Calculated properties

DFT-PBEsol gives Mg₂Ti₃O₈ in P6₃mc (-0.75% uniaxial strain parallel to [0001]) a lattice parameter a of 5.911 angstrom, a unit cell dimension c of 9.285 angstrom, a ρ of 3.785 g/cc, an average distance from each atom to its closest neighbor of 1.945 angstrom, a shortest Mg–X distance (X in the first shell) of 1.956 angstrom and a maximum first-shell Mg–neighbour separation r_max of 2.101 angstrom.

DFT-r2SCAN gives rutile vanadium(IV) oxide (at p = 3 GPa) (remark: doubtful: it includes the strain energy of another functional's geometry) a relative enthalpy (anatase = 0) of -66.15 meV atom⁻¹.

DFT (LDA) gives RbYAl8 in C2/m a volume per atom of 20.7 Å^3/atom.

PET-OMat-S (machine-learned potential) gives Hf₂WMo₂C₅ in R3̄m ((0001) in-plane biaxial strain of -1%) a volume per atom of 11.1 Å^3/atom.

DFT-r2SCAN predicts that IrAg₂NiAl₄ in Pmm2 has a computed energy gap of 0.00 eV.

DFT-PBE predicts that Sr2ZrPbO6 in P4/mmm (on the lattice of Ba2ZrPbO6) (remark: without LO-TO splitting) has a highest Γ-point phonon frequency of 700 1/cm.

DFT-r2SCAN predicts that ordered In₀.₇₅Ga₀.₂₅P₀.₅As₀.₅ in Cm (+0.5% uniaxial strain parallel to [010]) has a volume per atom of 25.7 Å^3/atom.

As measured, MgO (periclase, Fm-3m) has a bulk modulus of 163 GPa (adiabatic). PET-OMat-S (machine-learned potential) gives MgO in F-43m a K_0 of 113 GPa.

DFT (LDA) predicts that AlGa₂N₃ in P3̄m1 has a minimum optical phonon frequency ω_min at the Γ point (imaginary modes negative) of 144.1 1/cm.

rigid-ion Morse (force field) gives SrFe2TiO6 in R3 a minimum optical phonon frequency ω_min at the Γ point (imaginary modes negative) of 143.3 1/cm.

DFT-PBE predicts that Ga₃Al₃N₅Sb in P3m1 has a density of states within about 0.4 eV of the Fermi energy of 0.107 states/eV per atom.

DFT (LDA) gives InPS₂Te₂ in C2 (remark: doubtful: it includes the strain energy of another functional's geometry) a ΔE_f of -0.13 eV atom⁻¹.

PET-OMat-S (machine-learned potential) gives MoCrAs₄ in P2 an elastic-constant Debye temperature T_D of 375.8 K.

rev-vdW-DF2 predicts that PbGeO₂ in P4/nmm has an electron effective mass m* of 0.33 mₑ.

r²SCAN+rVV10 gives elemental sulfur (S) in Pbam a density of states within about 0.2 eV of the Fermi energy of 0.461 states/eV per atom and a Fermi-surface average of v_F of 7.792 10⁵ m/s.

In the lab, unstrained NiS (hexagonal NiAs-type, low-temperature phase, P63/mmc) shows a band gap of 0.15 eV (single crystal, optical reflectivity). DFT-PBEsol predicts that nickel sulphide (NiS) in P6₃/mmc (in the unit cell of NiSe) has a computed energy gap of 0.00 eV.

PET-OMAD-S (machine-learned potential) gives Zn5S2Te3 in R3m (-2.25% uniaxial strain along [1-100], other dimensions held) an energy relative to the unstrained structure of 3.725 meV atom⁻¹ and a uniaxial stress (tension positive) of -2.239 GPa.

DFT-PBEsol predicts that AlGa₃N₃As in Cm has a computed energy gap of 0.00 eV.

SevenNet-0 (machine-learned potential) predicts that pyrochlore Y2Hf2O7 in Fd-3m (at 8 GPa) has a volume per atom of 12.7 Å^3/atom.

DFT (LDA) gives Ta2Nb4C3 in C2/m (C2/m order with 39% unlike pairs) a ρ of 10.51 g/cc, an average distance from each atom to its closest neighbor of 2.164 angstrom, a lattice parameter a of 11.17 angstrom, a cell parameter along the b axis of 3.088 angstrom, a unit cell dimension c of 7.265 angstrom and a conventional unit cell angle β of 104.0 °.

DFT-PBEsol predicts that ordered Sr₀.₅Ca₀.₅F₂ in R3̄m (+3% equibiaxial strain in (0001), other strain components zero) has an energy relative to the unstrained structure of 13.30 meV atom⁻¹ and an average in-plane stress (tensile positive) of 4.568 GPa.

Experiment gives unstrained Zr0.5Ti0.5O2 (alloy, Pbcn) a band gap of 3.65 eV (diffuse reflectance at room temperature). GW (G₀W₀@PBEsol) predicts that ordered Zr₀.₅Ti₀.₅O₂ in Cmmm ((001) in-plane biaxial strain of +2%) has a computed smallest direct gap of 3.671 eV.

DFT-r2SCAN gives zinc silicon nitride (ZnSiN₂) in R3̄m a lattice parameter a of 2.821 angstrom, a unit cell dimension c of 14.91 angstrom, a ρ of 5.889 g/cc, an average distance from each atom to its closest neighbor of 1.986 angstrom, a shortest Si–X distance (X in the first shell) of 1.915 angstrom and a maximum first-shell Si–neighbour separation r_max of 1.915 angstrom.

PET-MAD-S 1.6 (machine-learned potential) predicts that In₂AlAs₃ in P3m1 has a ΔE_f of -0.44 eV atom⁻¹.